K3Mg2F7 (space group I4/mmm); HSE06+BSE; electron–hole binding energy of the lowest direct excitonic state: 2.004 eV; lowest optically allowed excitonic transition energy: 7.256 eV; n(589 nm) with excitonic effects: 1.467
Hf4Au4BiSb3 (space group Fmm2); OFR2; density of states N(E) averaged over approximately E_F ± 0.4 eV: 0.482 states/eV per atom
VB3 (space group R-3m), ε_[1-100] = -0.8%, uniaxial; r²SCAN; theoretical bandgap energy: 0.00 eV
Ag2Al (space group Cmcm); HSE06; bulk modulus B_0: 92 GPa
ReSnTeS2Se (space group Cm); r²SCAN; shortest S nearest-neighbour distance: 2.335 Å; largest S–ligand distance in the first coordination shell: 2.570 Å
Mn4GaSn3 (space group R3); SevenNet-l3i5 (machine-learned potential); E_f: 0.15 eV/atom
Mg3Cu4Sn (space group I4/mmm); PBEsol; cell volume per atom: 15.3 A^3/atom
Mn3Sn (space group Pm-3n); PET-OMat-S (machine-learned potential) (remark: not the ground state); Voigt–Reuss–Hill shear modulus: 22.52 GPa; E_Hill: 60.49 GPa; elastic constant C11: 168.2 GPa; elastic constant C12: 12.19 GPa; elastic constant C44: 6.35 GPa; ν (Hill average): 0.343
LaNiSi (space group I41md); PBEsol; density of states N(E) averaged over approximately E_F ± 0.2 eV: 0.765 states/eV per atom
Cu2PbSnSeTe3 (space group Ama2), using the Cu2CdSnSeTe3 cell parameters; PBEsol; hole effective mass (harmonic mean over directions): 0.363 m_e
ScAuSe2 (space group R-3m); PBEsol; theoretical direct band gap: 0.864 eV
Fe5Ge7 (space group I4mm); MS-PBEl (remark: doubtful: it includes the strain energy of another functional's geometry); E_f: -0.07 eV/atom
Sr2CdSeO6 (space group Fm-3m); PBEsol; cell volume per atom: 12.7 A^3/atom
Ba2HfOS3 (space group Immm), (001)-plane biaxial strain: -0.5%; MN15-L; theoretical direct band gap: 2.147 eV
TeBiCl (space group P3m1); r2SCAN+D3(BJ); theoretical bandgap energy: 1.57 eV [measured: TeBiCl (P63mc): band gap 0.77 eV (an absorption edge that doping may raise slightly, at 5 K, by infrared transmission, on thin flakes)]
C2H4O2SSe (space group Pc); MACE-MPA-0+D3(BJ) (machine-learned potential); E_f: -0.43 eV/atom
Ca2Rh2Zn (space group Immm); PBEsol; density of states N(E) averaged over approximately E_F ± 0.2 eV: 0.608 states/eV per atom; Voigt–Reuss–Hill shear modulus: 31.08 GPa; E_Hill: 82.89 GPa; ν (Hill average): 0.334; polycrystalline longitudinal sound velocity: 4.573 km s⁻¹; aggregate shear-wave velocity V_S: 2.285 km s⁻¹
TiCo2Si6 (space group P-3m1), -3% biaxial strain parallel to (11-20), zero out-of-plane strain; r²SCAN; theoretical bandgap energy: 0.00 eV
α′-Ag3In, ε_[110] = +1.2%, uniaxial; SevenNet-l3i5 (machine-learned potential); cell volume per atom: 19.1 A^3/atom [measured: unstrained Ag3In (Pm-3m): volume 17.79 Å³/atom (diffraction)]
Sn2S3Se (space group P-1), (001)-plane biaxial strain: -3.6%; r2SCAN+D3(BJ); a-axis lattice constant: 6.246 Å; b: 7.132 Å; cell parameter along the c axis: 7.406 Å; calculated density: 5.006 g cm⁻³; mean nearest-neighbour distance: 2.558 Å; shortest Se nearest-neighbour distance: 2.648 Å
TiNi2Si6 (space group Immm), +2% biaxial strain parallel to (010), zero out-of-plane strain; r²SCAN; density of states N(E) averaged over approximately E_F ± 0.2 eV: 0.448 states/eV per atom; strain energy per atom: 9.469 meV/atom; half-trace of the in-plane stress tensor (compression negative): 5.199 GPa
NaNCO (space group R3m), at 8 GPa; LDA; lowest zone-center optical phonon frequency (negative if imaginary): 182.4 cm-1
NiCuAl4 (space group P3m1), (10-10)-plane biaxial strain: -2%; EAM (force field); strain energy per atom: 4.954 meV/atom; half-trace of the in-plane stress tensor (compression negative): -2.666 GPa
Y3Pd2Al (space group P4/mmm); SevenNet-0 (machine-learned potential); lowest zone-center optical phonon frequency (negative if imaginary): 42.87 cm-1
Cd6LaSc (space group P4/mmm), (001)-plane biaxial strain: +0.8%; r²SCAN; lattice strain Δd/d_0 of the (001) planes: -1.169 %
TaW3Cu2 (space group Cmmm), ε_[010] = -3%, uniaxial; EAM (force field) (remark: doubtful: it relaxed to a cell whose proportions differ from the given one's by over 8%); cell volume per atom: 15.1 A^3/atom
ZnSiO3 (space group Pnma), on the lattice of ZnGeO3; PBEsol; strong-absorption edge at α = 10 × 10⁴ cm⁻¹: 4.334 eV; optical reflectance for 589 nm light: 13.54 %; 589 nm refractive index: 2.165; 589 nm extinction coefficient: 0.000; 193 nm refractive index: 2.553; 193 nm extinction coefficient: 0.717 [measured: unstrained ZnSiO3 (amorphous): refractive index 1.65 (at 589 nm)]
CuSbSn (space group R-3m); PBEsol; cell volume per atom: 22.4 A^3/atom
beta-InSe (space group P63/mmc), -2% uniaxial strain along [0001]; r2SCAN+D3(BJ) (remark: without LO-TO splitting); highest phonon wavenumber at q = 0 (without LO–TO splitting): 229 cm-1 [measured: unstrained InSe (P63/mmc): highest zone-centre phonon 227 cm⁻¹ (micro-Raman at room temperature)]
LaSiO (space group R-3m); r²SCAN; theoretical direct band gap: 0.878 eV
Y2Ru3Li (space group R-3m); PBEsol; E_f: -0.15 eV/atom
Sb4Te3 (space group R-3m), ε_[11-20] = -4.5%, uniaxial; r²SCAN (remark: doubtful); cell parameter along the c axis: 45.05 Å [measured: unstrained Sb4Te3 (laitakarite type, R-3m): a = 4.26, c = 41.55 Å]